DFT results

Calculations on V₂Ag₄GaSi [R-3m, no. 166] with DFT-LDA (remark: doubtful: it includes the strain energy of another functional's geometry) yield a heat of formation of 0.36 eV atom⁻¹. Calculations on HfSSe [P2/m] (+1.5% biaxial strain in the (100) plane) with rev-vdW-DF2 yield a lowest Γ-point phonon frequency excluding acoustic modes (imaginary reported as negative) of 38.72 1/cm. Calculations on Au₂PbGeSe₄ [I-4, no. 82] (lattice fixed to that of Ag₂PbGeSe₄) with PBE+D3(BJ) yield a calculated minimum vertical band gap of 0.621 eV. With vdW-DF-cx, we obtain for CoNiCuSn [P2₁/m, no. 11] (-0.75% axial strain in the [001] direction) an electronic DOS in a window of about ±0.2 eV centered on the Fermi energy of 1.002 states/eV per atom, a degree of spin polarisation around E_F of -48.11 % and a max. atomic spin moment m_s of 1.146 μB. Calculations on Mg₆CuSn [Amm2, no. 38] ((001)-plane biaxial strain: +1%) with CHGNet 0.3.0 (machine-learned potential) yield an energy relative to the unstrained structure of 0.436 meV per atom and an average in-plane normal stress (+ tensile, − compressive) of 0.311 GPa. With DFT-LDA, we obtain for GeZrO₄ [P2₁/m, no. 11] a cell volume per atom of 10.8 A^3/atom. As measured, GeZrO4 (I41/a) has a volume of 10.41 Å³/atom (diffraction). With PBE+D3(BJ), we obtain for VAsCl [P3m1, no. 156] ((0001)-plane biaxial strain: +3%) an electronic DOS in a window of about ±0.2 eV centered on the Fermi energy of 0.703 states/eV per atom, a degree of spin polarisation around E_F of 3.82 %, a max. atomic spin moment m_s of 0.487 μB, an energy relative to the unstrained structure of 14.23 meV per atom and an average in-plane normal stress (+ tensile, − compressive) of 4.339 GPa. With HSE06@PBE, we obtain for Na2SiO3 [Cmc21] (+2.4% biaxial strain in the (010) plane) a calculated minimum vertical band gap of 5.846 eV.